First-principles data

compound & space group & functional & ΔEf [eV/atom] & measured \\
\hline
YGaTe2 & No. 166 & r2SCAN+rVV10 & -1.1 & - \\
Na3Ni2ScO6 & No. 12 & r2SCAN+U & -1.9 & - \\
α-ThSi2-type SrSi2 & - & r2SCAN meta-GGA & -0.4 & formation enthalpy = -120.9 kJ/mol (298 K, Knudsen effusion mass spectrometry and weight loss) \\
CaRh3ZnGa & P-6m2 & r2SCAN meta-GGA & -0.5 & - \\
C12H8Cl4N2 & No. 15 & r2SCAN+rVV10 & -0.1 & - \\
La2Au4ZnSi3 & P-4m2 & r2SCAN meta-GGA & -0.7 & - \\
Y2CoAu & No. 38 & r2SCAN meta-GGA & -0.5 & - \\
Y2Rh5GaB2 & P4/mbm & r2SCAN meta-GGA & -0.9 & - \\
La3ZnSi & No. 2 & r2SCAN meta-GGA & -0.4 & - \\
Ge2O3F2 & P-1 & r2SCAN meta-GGA & -2.0 & - \\
NiPd3Ge4 & No. 6 & r2SCAN meta-GGA & -0.4 & - \\
Sr2PuHfN4 & No. 10 & r2SCAN meta-GGA & -1.4 & - \\
FrHgSbTe3 & P21/m & r2SCAN+rVV10 & -0.5 & - \\
Sr3Ni2Cu2P4 & No. 164 & r2SCAN meta-GGA & -0.9 & - \\
La4PtCu3 & No. 25 & r2SCAN meta-GGA & -0.4 & - \\
C4H7N3O6 & No. 14 & r2SCAN+rVV10 & -0.4 & - \\
MnIn2TeO8 & No. 65 & r2SCAN+U & -1.6 & - \\
LaIrCuIn5 & Imm2 & r2SCAN meta-GGA & -0.4 & - \\
Hf3Zr3MnSb2 & No. 189 & r2SCAN meta-GGA & -0.4 & - \\
Fe2RhPt5 & No. 55 & r2SCAN meta-GGA & -0.3 & - \\
Ag5Al2 & No. 2 & r2SCAN meta-GGA & 0.0 & - \\
Li3Ga2 & R-3m & r2SCAN meta-GGA & -0.4 & - \\
NiSnTe4 & P2/m & r2SCAN+rVV10 & -0.2 & - \\
Sr3Cu4Si2 & No. 12 & r2SCAN meta-GGA & -0.3 & - \\
CaPdSn & No. 189 & r2SCAN meta-GGA & -0.8 & - \\
BaSr3Mg2 & No. 99 & r2SCAN meta-GGA & 0.0 & - \\
La5Au4Zn & No. 123 & r2SCAN meta-GGA & -0.7 & - \\
Co2Ni5 & No. 15 & r2SCAN meta-GGA & 0.0 & - \\
Rb4Ge(P2S6)2 & C2/c & r2SCAN+rVV10 & -0.8 & - \\
Ra2CmOsO6 & No. 225 & r2SCAN meta-GGA & -2.6 & - \\
Ca2LaRh9 & R-3m & r2SCAN meta-GGA & -0.4 & - \\
Mg2ZnGa8 & No. 123 & r2SCAN meta-GGA & 0.0 & - \\